Re3B (#63), (001) plane strained biaxially by -1.5%, remaining dimensions unchanged by DFT-r2SCAN => mean distance to the nearest neighbour 2.204 Å, shortest distance from B to its first shell of neighbours 2.190 Å, longest distance from B to its first shell of neighbours 2.217 Å
TiMoSi4 (#11) by DFT-PBEsol => density of states within about 0.4 eV of the Fermi level 0.455 states/eV per atom
Al2AsP (P3m1), +3% biaxial strain in the (10-10) plane, other dimensions held by HSE06@PBE => calculated smallest direct gap 2.325 eV
ordered Ge0.5Si2.5N4 (#6), +1.5% biaxial strain parallel to (001) by DFT-r2SCAN => calculated smallest direct gap 4.460 eV
ordered AlP0.6As0.4 (#119) by B3LYP => calculated smallest direct gap 2.955 eV
ThOs2Ge2 (#139) by DFT-PBEsol => density of states within about 0.2 eV of the Fermi level 0.557 states/eV per atom, shear modulus (Hill average) 79.20 GPa, Young's modulus (Hill average) 207.6 GPa, elastic constant C11 266.1 GPa, elastic constant C12 134.3 GPa, elastic constant C13 141.0 GPa
Si2GeP4 (#11), under uniaxial strain of +4.5% in the [001] direction, other dimensions fixed by DFT-r2SCAN => mean distance to the nearest neighbour 2.277 Å, shortest distance from Ge to its first shell of neighbours 2.343 Å, longest distance from Ge to its first shell of neighbours 2.406 Å
M'-type yttrium tantalate, under 5 GPa pressure by DFT-PBE => volume 12.2 Å³ per atom; vs measured: YTaO4 (P2/c) at ambient pressure: volume 12.22 Å³/atom (diffraction)
Ca3AsSb (#25), +2% biaxial strain parallel to (001) by GW (G0W0@PBE) => calculated band gap 1.57 eV
Sn5Bi (#166) by PET-OMat-S (machine-learned potential) => elastic constant C44 19.74 GPa
Cs2V2Al2O7 (#8) by PBE+U => magnetic moment 0.00 μB per atom
Sn3ZnO4 (#25), -0.75% biaxial strain parallel to (001) by PBE+D3(BJ) => lowest optical phonon at the zone centre (negative if imaginary) 62.62 cm⁻¹, mean electronic relative permittivity 7.503, long-wavelength refractive index (mean over directions) 2.739
IrCu (#166) by PET-OMAD-S (machine-learned potential) (remark: without LO-TO splitting) => highest zone-center phonon 251 cm⁻¹
CuPt-ordered GaAlAs2 (R3m) by DFT-PBE => lattice constant a 4.068 Å, lattice constant c 19.92 Å, density 4.303 g/cm³, mean distance to the nearest neighbour 2.487 Å
Cu2PtV2O7 (#74) by PBE+U => largest spin moment on one atom 0.000 μB
HgMgS2 (P3m1) by DFT-PBEsol (remark: doubtful) => static dielectric constant 11.9